Simulation summary

Al₄PAs₃ in Pmm2, under biaxial strain of +3% in the (001) plane, other dimensions fixed
functional: HSE06@PBE
calculated band gap: 2.0 eV

Sn3ZnO4 in Pmm2, +3% biaxial strain in the (001) plane, other dimensions held
functional: LDA
calculated band gap: 1.0 eV

Nb₅Te₄ in I4/m
functional: r²SCAN+rVV10
calculated band gap: 0.0 eV

wurtzite InSb in P6₃mc, P = 0.5 GPa
functional: PBE0
remark: doubtful: the run may have ended in a false, metastable or unconverged electronic or spin state
calculated band gap: 0.6 eV
observed: InSb (ZnS type, F-43m) at ambient pressure: band gap 0.17 eV (298 K)

hexagonal diamond Si, under biaxial strain of -2.25% in the (0001) plane
functional: GW (G0W0 from LDA)
calculated band gap: 1.0 eV
observed: unstrained Si (4-layer polytype, P63/mmc): band gap 1.2 eV (optical transmission)

HfSSe, freestanding sheet, uniaxially strained by +3.2% along a shortest lattice vector, transverse dimensions unchanged
functional: PBEsol
calculated band gap: 0.7 eV

WV₃SeTe₇ in Pm, under biaxial strain of +0.5% in the (001) plane
functional: rev-vdW-DF2
calculated band gap: 0.0 eV

RuCrCl₆, freestanding sheet
functional: HSE06
remark: doubtful
calculated band gap: 0.0 eV

Cd₃Zn₂S₃Se₂ in Cm, [001] axis strained by +2.25%, remaining dimensions unchanged
functional: r2SCAN
calculated band gap: 1.4 eV

Al2O3 in R3m, +2.4% uniaxial strain along [0001]
functional: HSE06@PBE
calculated band gap: 5.7 eV
observed: unstrained Al2O3 (phase not stated): band gap 8.85 eV (perpendicular orientation)

HgNiCl4, sheet
functional: PBE+U
calculated band gap: 2.6 eV

SnCSi₁₄ in P-42m
functional: PBE0
calculated band gap: 1.4 eV